Computed values

1. Ba4SbPO (I4mm, tetragonal): r2SCAN+rVV10 formation energy per atom -1.77 eV/atom
2. Ti5B4C3 (R-3m, rhombohedral): r²SCAN magnetic moment per atom 0.00 μB/atom
3. intermetallic Fe5CoNi4 (P4/m, tetragonal): phonons alone in PBEsol, with the spins held in order, at 300 K ρph(300 K) 4.49 μΩ-cm, electronic mean free path ℓ (300 K, phonon scattering only) 37.3 nm
4. thallium lanthanum indium telluride TlLaIn12Te20 (C2, monoclinic), temperature: 300: Boltzmann equation in PET-MAD, on a structure that the potential relaxed and DFT didn't mean phonon thermal conductivity κph at room temperature from the Peierls-Boltzmann equation with a learned interatomic potential 0.34 W/m·K, lattice thermal conductivity along the most conductive direction at room temperature from the Boltzmann transport equation with a machine-learned potential 0.45 W/m·K, lattice thermal conductivity along the least conductive direction at room temperature (BTE, machine-learned potential) 0.25 W/m·K, ratio of largest to smallest principal lattice thermal conductivity at room temperature from the phonon Boltzmann equation with a machine-learnt potential 1.82, Tr(κL)/3 of the isotope-pure crystal at room temperature from the phonon Boltzmann equation with an ML interatomic potential 0.34 W/m·K, average phonon linewidth as a percentage of frequency at room temperature from a BTE calculation with a machine learning potential (MLP) 2.44 %
5. GaCuGe2P4 (P-42m, tetragonal), temperature: 300: r2SCAN+rVV10 c-axis lattice thermal conductivity at room temperature from the Boltzmann transport equation with r2SCAN 56.94 W/m·K, ΔκL/κL from natural to isotopically pure composition (r2SCAN+vdW, 300 K) 11.2 %
6. SbIF2 (Pca2_1, orthorhombic): r2SCAN+D4 formation energy per atom -1.73 eV/atom
7. CaSr3B8O16 (P2, monoclinic): G0W0 with spin-orbit coupling theoretical E_gap 8.23 eV
8. NF7C (Pc, monoclinic): HSE06+D3 theoretical minimum direct energy gap 9.46 eV, mass density 1.85 g/cm³, energy above the lowest-energy combination of other phases 1 meV/atom
9. titanium vanadium carbide TiV2C3 (C2/m, monoclinic): r²SCAN ω_log (r2SCAN) 32.8 meV, defect-free London length λL with the r2SCAN functional 57 nm, coherence length ξ of the defect-free superconductor calculated with the r2SCAN functional 34 nm, Fermi-surface variation of the superconducting energy gap Δ calculated with r2SCAN 55 %, twice the first moment of the Eliashberg function α²F(ω) in r2SCAN 1362 meV², thermodynamic critical field Hc at 0 K 130 mT
10. ordered InSe0.5S0.5 (R3m, rhombohedral), donors: 5, acceptors: 5, bias: 0.3: Kwant, on bands from HSE06 with spin-orbit coupling tunneling current density at 0.3 V reverse bias 4.8 log₁₀ of A/cm², zero-bias tunneling resistance -4.6 log₁₀ of Ω cm², forward-bias peak tunneling current 3 log₁₀ of A/cm²
11. SnIn5Sb3Te (P1, triclinic): HSE06 theoretical E_gap 0.31 eV
12. Ca2Tm2Cu5O10 (P21/c): r2SCAN+U compression modulus 140 GPa
13. CuZnSe2 (P3m1): r²SCAN transparency bandwidth above the lowest plasmon energy 0.00 eV, width of the photon-energy interval showing hyperbolic behaviour 0.00 eV, chroma 16, L* value 33, a* (CIE 1976 L*a*b*) -1, color coordinate b* -16
14. rutile SnO2: r²SCAN pressure coefficient of the mean refractive index -4.94 10⁻³ per GPa, max. stress optical coefficient (SOC) 6.51 per TPa, maximum M2 (longitudinal acoustic mode) 3.68 10⁻¹⁵ s³/kg, highest value of the Brillouin figure n⁷p²/(ρv) 312.4 10⁻⁹ m² s/kg
15. L12 Pt3Fe (Pm-3m, cubic): r²SCAN volume per atom 14.7 Å³ per atom [experimental value: volume 14.42 Å³/atom (diffraction)]
16. lead bismuth sulfide PbBi2S4 (R-3m, rhombohedral): r2SCAN+rVV10 magnetic moment per atom 0.00 μB/atom